MACE-MPA-0+D3(BJ) (machine-learned potential) predicts that corundum-type dirhodium trioxide (+0.5% (101̄0) biaxial strain) has a mean atomic volume of 10.8 Å³/atom.

PBE gives B20 cobalt monosilicide (space group P2₁3) a mean atomic volume of 10.9 Å³/atom.

PET-OMat-S (machine-learned potential) predicts that GeSi₂ (space group Imma) (under an applied pressure of 4.5 GPa) has a mean atomic volume of 20.3 Å³/atom.

PBE predicts that AlLuO₃ (space group P3m1) has a mean atomic volume of 12.2 Å³/atom.

r2SCAN predicts that silver tetrafluoroaurate (space group I4/mcm) (+2% (001) biaxial strain) has a mean atomic volume of 14.8 Å³/atom. Measurements on unstrained AgAuF4 (I4/mcm) find a volume of 15.12 Å³/atom (diffraction).

PET-OMAD-S (machine-learned potential) predicts that Mg4SSeTe2 (space group Pmm2) has a mean atomic volume of 28.5 Å³/atom.

PBE+D3(BJ) predicts that AsP₂ (space group Pa3̄) has a mean atomic volume of 18.3 Å³/atom.

r2SCAN gives CdHgSSe (space group Pmm2) (+3.6% biaxial strain in the (001) plane) a mean atomic volume of 27.8 Å³/atom.

r2SCAN predicts that Cu₂NF (space group P4̄m2) (under an applied pressure of 10 GPa) has a mean atomic volume of 10.7 Å³/atom.

PBE predicts that C11b niobium disilicide (+1% (001) biaxial strain) has a mean atomic volume of 15.1 Å³/atom. Experiment gives unstrained NbSi2 (P6222) a volume of 14.60 Å³/atom (diffraction).

PBE+U predicts that tricalcium divanadate (space group C2/m) has a mean atomic volume of 13.7 Å³/atom.

PET-MAD-S 1.6 (machine-learned potential) predicts that Cd₃S₂Se (space group P2/m) (-0.8% (001) biaxial strain) has a mean atomic volume of 20.9 Å³/atom.

MACE-MPA-0 (machine-learned potential) predicts that CaZrC₄ (space group P1̄) has a mean atomic volume of 13.1 Å³/atom.

r2SCAN gives zinc germanium dinitride (space group Ima2) a mean atomic volume of 13.5 Å³/atom. In the lab, ZnGeN2 (Pna21) shows a volume of 11.40 Å³/atom (diffraction).

PBE predicts that Na2YAgBr6 (space group Fm-3m) has a mean atomic volume of 35.1 Å³/atom.

PBE+D3(BJ) gives TlGaSeTe (space group P6̄m2) a mean atomic volume of 29.8 Å³/atom.